1. cubic caesium bismuthide (Cs$_3$Bi) in Fm$\bar{3}$m, temperature: 300: self-consistent phonons (a learned potential corrected by r2SCAN+rVV10, on DFT's structure as the potential relaxed it when warm) static ω$_{min}$ in the supercell (SCPH, r2SCAN-corrected ML potential, T = 300 K) 2 cm-1, SCPH static frequency of the lowest cell-doubling phonon at 300 K with an r2SCAN-corrected MLIP 2 cm-1, static frequency of the lowest Γ-point optical phonon at 300 K from SCPH with an r2SCAN-corrected potential 40 cm-1, static frequency of the lowest zone-center optical phonon, if polar, at 300 K (SCPH, r2SCAN-corrected potential) 40 cm-1, degree of anharmonicity σ at 300 K from SCPH, as relaxed with a machine-learning potential corrected to r²SCAN+rVV10 0.61, V(300 K) from SCPH with an ML potential corrected to r²SCAN 50.85 Å³ per atom
2. rhombohedral RbBiF$_4$ in R$\bar{3}$m, temperature: 300: self-consistent phonons (a learned potential corrected by r2SCAN, on DFT's structure as the potential relaxed it when warm) static ω$_{min}$ in the supercell (SCPH, r2SCAN-corrected ML potential, T = 300 K) 17 cm-1, SCPH static frequency of the lowest cell-doubling phonon at 300 K with an r2SCAN-corrected MLIP 22 cm-1, static frequency of the lowest Γ-point optical phonon at 300 K from SCPH with an r2SCAN-corrected potential 25 cm-1, static frequency of the lowest zone-center optical phonon, if polar, at 300 K (SCPH, r2SCAN-corrected potential) 25 cm-1, anharmonicity metric σ$_A$ (SCPH, T = 300 K, relaxed with an MLFF corrected to the r2SCAN level) 0.4, V(300 K) from SCPH with an ML potential corrected to r²SCAN 18.77 Å³ per atom
3. orthorhombic Na$_2$Li$_2$Cu$_2$Se$_3$ in Immm, temperature: 300: self-consistent phonons (a learned potential corrected by r2SCAN, on DFT's structure as the potential relaxed it when warm) static ω$_{min}$ in the supercell (SCPH, r2SCAN-corrected ML potential, T = 300 K) 20 cm-1, SCPH static frequency of the lowest cell-doubling phonon at 300 K with an r2SCAN-corrected MLIP 30 cm-1, static frequency of the lowest Γ-point optical phonon at 300 K from SCPH with an r2SCAN-corrected potential 55 cm-1, anharmonicity measure σ at 300 K from SCPH with an r2SCAN-corrected potential 0.38, V(300 K) from SCPH with an ML potential corrected to r²SCAN 18.73 Å³ per atom, vibrational contribution to the free energy at 300 K by SCPH with an interatomic potential corrected to the r2SCAN level -24.1 meV atom⁻¹
4. cubic barium calcium tungstate, temperature: 300: self-consistent phonons (a learned potential corrected by r2SCAN, on DFT's structure as the potential relaxed it when warm) static ω$_{min}$ in the supercell (SCPH, r2SCAN-corrected ML potential, T = 300 K) -4 cm-1, SCPH static frequency of the lowest cell-doubling phonon at 300 K with an r2SCAN-corrected MLIP 65 cm-1, static frequency of the lowest Γ-point optical phonon at 300 K from SCPH with an r2SCAN-corrected potential -4 cm-1, anharmonicity measure σ at 300 K from SCPH with an r2SCAN-corrected potential 0.24, V(300 K) from SCPH with an ML potential corrected to r²SCAN 15.00 Å³ per atom, vibrational contribution to the free energy at 300 K by SCPH with an interatomic potential corrected to the r2SCAN level 13.7 meV atom⁻¹; vs observed: Ba2CaWO6 (I4/m): volume 14.81 Å³/atom (diffraction)
5. rhombohedral scandium(III) telluride (Sc$_2$Te$_3$) in R$\bar{3}$c, temperature: 300: self-consistent phonons (a learned potential corrected by r2SCAN, on DFT's structure as the potential relaxed it when warm) static ω$_{min}$ in the supercell (SCPH, r2SCAN-corrected ML potential, T = 300 K) 27 cm-1, SCPH static frequency of the lowest cell-doubling phonon at 300 K with an r2SCAN-corrected MLIP 37 cm-1, static frequency of the lowest Γ-point optical phonon at 300 K from SCPH with an r2SCAN-corrected potential 59 cm-1, anharmonicity measure σ at 300 K from SCPH with an r2SCAN-corrected potential 0.23, V(300 K) from SCPH with an ML potential corrected to r²SCAN 30.82 Å³ per atom, vibrational contribution to the free energy at 300 K by SCPH with an interatomic potential corrected to the r2SCAN level -44.8 meV atom⁻¹; vs observed: Sc2Te3 (Fddd): volume 29.41 Å³/atom (298 K, diffraction)